Simulation summary

Formula	Space group	Case	expt.	Functional	Remark	Cell volume per atom [Å3/atom]
SrLa2Te2F4	I4/mmm	-1% uniaxial strain along [001]	-	DFT-r2SCAN	-	21.1
orthorhombic V₂MoS₈	Cmm2, #35	pressurized to 0.5 GPa	-	r2SCAN+D3(BJ)	-	25.1
Ni3Cu2Ga	Cmmm	+2% uniaxial strain along [001]	-	MACE-MPA-0 (machine-learned potential)	-	11.7
C14H24Si2	C2/m	at 0.5 GPa	C14H24Si2 (C2/m) at ambient pressure: volume 10.27 Å³/atom (173 K, diffraction)	r2SCAN+rVV10	-	9.1
cubic RhNiZnGa	F-43m, #216	(110) in-plane biaxial strain of +1.2%	-	DFT-HSE06	-	12.9
orthorhombic MgIrRuFeC	Pmmm, #47	-	-	MACE-MPA-0 (machine-learned potential)	not the ground state	12.7
monoclinic Y₂SnGeO₇	Cm, #8	-	-	DFT-r2SCAN	-	14.9
rhombohedral ZrTiSnS₆	R3, #146	(0001) in-plane biaxial strain of +2%	-	DFT (LDA)	-	20.7
K2Mg2SbBi	P4mm	-	-	DFT-HSE06	-	32.9
monoclinic Au₈Zn₂Al	C2/m, #12	(100) in-plane biaxial strain of -3%	-	PET-OMat-S (machine-learned potential)	-	17.1
hexagonal Ti₂Co₃Si	P6₃/mmc, #194	-	-	DFT-PBEsol	-	11.9
cubic Nb₇Ru	Im-3m, #229	+4.5% uniaxial deformation along [001]	-	DFT-PBEsol	-	17.1
monoclinic WTiSn₂Se₈	C2/m, #12	-	-	DFT-r2SCAN	-	25.7
orthorhombic aluminium oxybromide (AlOBr)	Pmmn, #59	-	-	r2SCAN+D3(BJ)	-	16.3
monoclinic CaMg₂S₃	C2/c, #15	-	-	DFT-HSE06	-	19.4
cubic manganese aluminum (MnAl)	Pm-3m, #221	+1.5% uniaxial deformation along [111]	-	TM	-	12.5
tetragonal Ca₂SnPbAsP	P4mm, #99	(001) in-plane biaxial strain of +1%	-	PET-OMat-S (machine-learned potential)	-	28.4
trigonal BaSr₂Ti₃O₉	P-3m1, #164	-	-	rigid-ion Morse (force field)	-	12.3
TaCr2AlC2	P63/mmc	-	-	DFT-HSE06	-	12.1
cubic Mn₂₃C₆	Fm-3m, #225	pressurized to 6 GPa	Mn23C6 (Fm-3m) at ambient pressure: volume 10.25 Å³/atom (298 K, diffraction)	CHGNet 0.3.0 (machine-learned potential)	-	9.5
cubic Cs₂CdZnF₆	Fm-3m, #225	-	-	DFT-HSE06	-	16.7
Pt2S3Te	C2/m	-	-	rev-vdW-DF2	-	21.1
monoclinic FeAuSb₄	P2/m, #10	(001) in-plane biaxial strain of -3%	-	WC	-	21.9
tetragonal PbSiGe₆	I-4, #82	(110) in-plane biaxial strain of -2.25%	-	GFN1-xTB (tight binding)	-	25.1